Computed values

- LaLuAl2O6 in I-42m: r2SCAN lattice constant a 5.257 Å, lattice constant c 7.528 Å, density 7.405 g/cm³, mean distance to the nearest neighbour 1.991 Å, shortest distance from La to its first shell of neighbours 2.481 Å, longest distance from La to its first shell of neighbours 2.859 Å
- TiSiC$_2$ in P3m1, trigonal: SevenNet-0 (machine-learned potential) formation energy -0.26 eV per atom
- Sc$_5$YN$_6$ in Pmmm, orthorhombic, -1.6% biaxial strain in the (001) plane: r2SCAN lattice constant a 3.181 Å, lattice constant b 4.517 Å, lattice constant c 9.796 Å, density 4.692 g/cm³, mean distance to the nearest neighbour 2.244 Å, shortest distance from Y to its first shell of neighbours 2.259 Å
- Mg$_2$AsI in R3m, rhombohedral: PBE+D3(BJ) calculated band gap 0.82 eV
- NiY$_6$I$_{10}$ in P$\bar{1}$, triclinic, -0.75% uniaxial strain along [001]: PBEsol volume 35.2 Å³ per atom [experimental value: unstrained NiY6I10 (P-1): volume = 36.06 Å³/atom (293 K, diffraction)]
- LiSbS2 in Pmmm: PBEsol volume 22.0 Å³ per atom
- AgAu$_7$ in Pmmm, orthorhombic, +1.5% uniaxial strain along [001], other dimensions held: EAM (force field) energy relative to the unstrained cell 2.033 meV/atom, uniaxial stress, positive in tension 2.509 GPa
- GaS in F$\bar{4}$3m, cubic: PBEsol+D3(BJ) density of states at the Fermi level 0.810 states/eV per atom, mean Fermi velocity 3.679 10⁵ m/s
- AlInO$_3$ in R32, rhombohedral, -0.8% biaxial strain in the (11-20) plane: PBEsol mean electron effective mass 0.26 electron masses
- TaVO5 in Pm: PBE lattice constant a 3.839 Å, lattice constant b 3.671 Å, lattice constant c 6.509 Å, density 5.744 g/cm³, mean distance to the nearest neighbour 1.826 Å, β of the conventional cell 100.6 °
- Al$_4$AuMn in I422, tetragonal: SevenNet-0 (machine-learned potential) (remark: doubtful: it relaxed to a cell whose proportions differ from the given one's by over 8%) shear modulus (Hill average) 22.64 GPa, Young's modulus (Hill average) 63.12 GPa, elastic constant C11 120.6 GPa, elastic constant C12 93.83 GPa, elastic constant C13 74.44 GPa, elastic constant C33 168.3 GPa
- B2 TiRu in Pm$\bar{3}$m, cubic: PBEsol volume 14.1 Å³ per atom [experimental value: volume = 14.42 Å³/atom (diffraction)]